Within CHGNet 0.3.0 (machine-learned potential), Li2Zn2PAs (space group No. 160) (+3.6% isotropic strain within the (0001) plane) is found to have an average volume per atom of 17.4 A^3/atom.
Zr2WSiO8 (space group No. 160) (+1.5% uniaxial deformation along [0001]) was studied in MACE-MPA-0 (machine-learned potential), where its average volume per atom equals 26.4 A^3/atom.
Within r2SCAN+D3(BJ), NbWMo2S8 (space group No. 25) is found to have an average volume per atom of 18.2 A^3/atom.
Within PBE, MgZn2O3 (space group No. 164) (at a pressure of 9 GPa) is found to have an average volume per atom of 9.5 A^3/atom.
NbMo3C2N2 (space group No. 6) (-2.4% isotropic strain within the (010) plane) was studied in PET-MAD-S 1.6 (machine-learned potential), where its average volume per atom equals 10.3 A^3/atom.
As measured, TiN (Fm-3m) has a volume of 9.49 Å³/atom (diffraction). Within r2SCAN, rock-salt titanium nitride (space group No. 225) is found to have an average volume per atom of 9.5 A^3/atom.
Experiment gives HfNiSn (F-43m) a volume of 18.77 Å³/atom (diffraction). Within PET-OMat-S (machine-learned potential), half-Heusler HfNiSn (space group F-43m) is found to have an average volume per atom of 18.9 A^3/atom.
Within PBE, La5AgPb3 (space group No. 193) (+0.8% isotropic strain within the (10-10) plane) is found to have an average volume per atom of 33.1 A^3/atom.
As measured, Pt (Fm-3m) has a volume of 15.08 Å³/atom (diffraction). face-centered cubic platinum was studied in r2SCAN, where its average volume per atom equals 15.3 A^3/atom.
Within rVV10, AgScBi2O7 (space group No. 119) (at a pressure of 2.5 GPa) is found to have an average volume per atom of 15.4 A^3/atom.
Within MACE-MPA-0 (machine-learned potential), PbAs2Nb2O9 (space group I4/mmm) is found to have an average volume per atom of 13.6 A^3/atom.
SnSi7C8 (space group No. 8) (at a pressure of 9 GPa) was studied in r2SCAN, where its average volume per atom equals 10.5 A^3/atom.
Pb5SSe4 (space group No. 139) was studied in MACE-MPA-0 (machine-learned potential), where its average volume per atom equals 29.7 A^3/atom.
BaPbZr2O6 (space group No. 123) was studied in MACE-MPA-0 (machine-learned potential), where its average volume per atom equals 15.2 A^3/atom.
Ge3SiO8 (space group No. 65) was studied in MACE-MPA-0 (machine-learned potential), where its average volume per atom equals 9.3 A^3/atom.
Within PET-OMat-S (machine-learned potential), LiMnF3 (space group No. 148) is found to have an average volume per atom of 11.7 A^3/atom.